According to EAM (force field), Pd₄AgAu₂ (C2/c, monoclinic) has a B0 of 171 GPa. At the WC level, ordered Sr₀.₇₅Ca₀.₂₅S (Cmmm, orthorhombic) shows a B0 of 56 GPa. At the r2SCAN meta-GGA level, VO2 (C2/m) shows a B0 of 157 GPa. In experiments on VO2 (monoclinic M1, P21/c), the bulk modulus is 194 GPa (single crystal, 300 K, single-crystal XRD equation of state). According to DFT (PBEsol), ordered Cd₀.₆Zn₀.₄Se₀.₂Te₀.₈ (Imm2, orthorhombic) has a B0 of 47 GPa. At the DFT (PBEsol) level, BaSr2CrF8 (P-1) shows a B0 of 46 GPa. At the PET-OMAD-S (machine-learned potential) level, CaRhBi (Pnma, orthorhombic) shows a B0 of 74 GPa. At the PET-OMat-S+D3(BJ) (machine-learned potential) level, Cu₄CoSnSiS₇ (P1, triclinic) (remark: not the ground state) shows a B0 of 83 GPa. According to SevenNet-0 (machine-learned potential), Rh₂PdSi₂ (P4/mbm, tetragonal) has a B0 of 207 GPa.